Calculated properties

## YInAl2O6 (space group R3)
HSE06@PBE results
calculated VBM–CBM gap: 5.12 eV

## trigonal Na2LiF3 (space group P-3m1), (10-10)-oriented surface, 11.0 Å thick film
PBE+D4 results
electron affinity: 1.57 eV

## monoclinic PtNiGeSi (space group Pm), neutral Ni-on-Ge antisite (8-fold site), supercell size: 32 atoms
r2SCAN results
DOS within ~0.4 eV of EF: 0.348 states/eV per atom

## CrB-type tantalum monoboride, (001)-oriented surface, 7.9 Å thick film
PBE results
remark: doubtful: it includes the strain energy of another functional's geometry
surface energy γ: 3.50 J m-2

## cubic Cs3CoF6 (space group Fm-3m)
HSE06 results
remark: not the ground state
largest local spin magnetic moment μ_spin: 3.219 Bohr magnetons

## monoclinic PdNiSi2 (space group P2_1), (001)-oriented surface, 9.3 Å thick film
PBEsol results
work function Φ: 4.58 eV

## tantalum mononitride (TaN), (11-20)-oriented film, around 7 angstroms thick, outermost tantalum swapped out for vanadium
PBEsol results
net spin moment: 0.32 Bohr magnetons per atom

## LaScBr4Cl2 (space group Pm)
PBEsol results
bulk modulus K: 13 GPa

## fcc nickel, (111)-oriented surface, 8.1 Å thick film
PET-OMat-S (machine-learned potential) results
surface energy γ: 2.05 J m-2
expt.: Ni (fcc, Fm-3m): mean surface energy 1.8 J/m²

## orthorhombic PtSn4 (space group Ccce), (001)-oriented surface, 12.7 Å thick film
WC results
work function Φ: 4.32 eV
expt.: PtSn4 (orthorhombic PtSn4, Ccce): work function 4.7 eV (film, (010) face, photoemission secondary electron cut-off)

## orthorhombic WNbO4 (space group Cmmm), (010)-oriented surface, 3.5 Å thick film
PET-MAD-S 1.6 (machine-learned potential) results
surface energy γ: 1.58 J m-2

## Sc4InN5 (space group R-3m)
HSE06 results
calculated widest band gap in the vicinity of the Fermi level: 1.466 eV
calculated gap between the highest occupied and lowest unoccupied levels: 1.466 eV

## δ-Al3Ni2, (0001)-oriented surface, 19.6 Å thick film
PW91 results
work function Φ: 4.06 eV

## NaI (space group Fm-3m), neutral I vacancy, 32-atom cell
PBEsol results
mean radial displacement of the defect's first coordination shell (positive outward): -0.023 Å
largest displacement magnitude among host-lattice atoms: 0.023 Å

## orthorhombic ordered Mg0.5Zn0.5O (space group Cmmm)
MACE-MPA-0 (machine-learned potential) results
G_Hill: 29.02 GPa
E_Hill: 79.67 GPa

## chalcopyrite silver indium diselenide, (110)-oriented surface, 8.8 Å thick film
PET-OMAD-S+D3(BJ) (machine-learned potential) results
surface energy γ: 0.55 J m-2

## tetragonal ordered In0.6Ga0.4P (space group I-4m2)
LDA results
average volume per atom: 22.7 Å³ per atom

## cubic indium (In) (space group Im-3m)
PET-OMat-S (machine-learned potential) results
C11: 43.30 GPa
C12: 35.20 GPa
C44: -0.10 GPa

## monoclinic ordered Mg0.5Cd0.5ClBr (space group Cm), free-standing 2D crystal, 3-layer-thick film
PBE+D3(BJ) results
remark: doubtful
electron affinity: 3.76 eV

## Sn4S7Se (space group Pm)
PBE+D3(BJ) results
ΔHf: -0.51 eV per atom

## In3Al2P5 (space group R3m)
PBEsol results
remark: doubtful
electron effective mass m*: 0.37 mₑ

## monoclinic Na6Sn2S7 (space group C2/c), Al-on-Sn substitution, substitution level 1/4
WC results
total spin moment per cell: 1 Bohr magnetons
largest local spin magnetic moment μ_spin: 0.220 Bohr magnetons

## diamond-cubic germanium, (111)-oriented surface, 13.1 Å thick hydrogen-passivated film
PBEsol results
excess energy per unit surface area vs. the bulk and free H2 molecules: 0.314 J m-2

## monoclinic ordered Ge0.5Si0.5O2 (space group P2_1), (100)-oriented surface, 4.3 Å thick film
r2SCAN results
ionization potential (IP): 8.74 eV

## orthorhombic BaPb (space group Cmcm), (100)-oriented surface, 5.3 Å thick film
PET-OMat-S (machine-learned potential) results
surface energy γ: 0.44 J m-2

## titania(B), (100)-oriented surface, 17.3 Å thick film
r2SCAN results
electron affinity: 4.61 eV
expt.: TiO2 (rutile, P42/mnm): electron affinity 4 eV (single crystal, vacuum-reduced n-type, derived using Au work function 4.9 eV, Au Schottky barrier height)

## orthorhombic germanium monoselenide, free-standing 2D crystal, 3-layer-thick film
HSE06@PBE results
electron affinity: 3.42 eV
expt.: GeSe (Pnma): electron affinity 4.27 eV (ionisation energy less the band gap)

## orthorhombic ordered Ga0.5Al0.5 (space group Aem2), (100)-oriented surface, 13.7 Å thick film
r²SCAN+D3(BJ) results
work function Φ: 4.31 eV

## monoclinic Sn2ZnO3 (space group P2_1/m), free-standing 2D crystal, 2-layer-thick film
PBE+D3(BJ) results
ionization potential (IP): 4.34 eV

## orthorhombic CaPbSnHfO6 (space group Pmm2)
PBE results
mh* (harmonic average over directions): 0.772 mₑ

## monoclinic PdPt3Ge4 (space group Pm)
SevenNet-l3i5 (machine-learned potential) results
G_Hill: 25.13 GPa
E_Hill: 70.79 GPa
Γ-point frequency of the computational cell's topmost phonon branch: 213.8 cm⁻¹
mixing energy relative to PtGe and PdGe in the Pnma structure: -5.871 meV atom⁻¹
ν_VRH: 0.408
longitudinal sound velocity vl (polycrystalline): 3.667 km s⁻¹

## SnSi3O8 (space group Cmmm), N substituting for O (next to 2 Si and 1 Sn), 6.25% N
LDA results
cell length a: 6.002 Å
b lattice parameter: 6.188 Å
lattice constant c: 5.648 Å
mean distance between the dopant and its 3 nearest neighbours: 1.853 Å
change in cell volume per atom: 0.918 %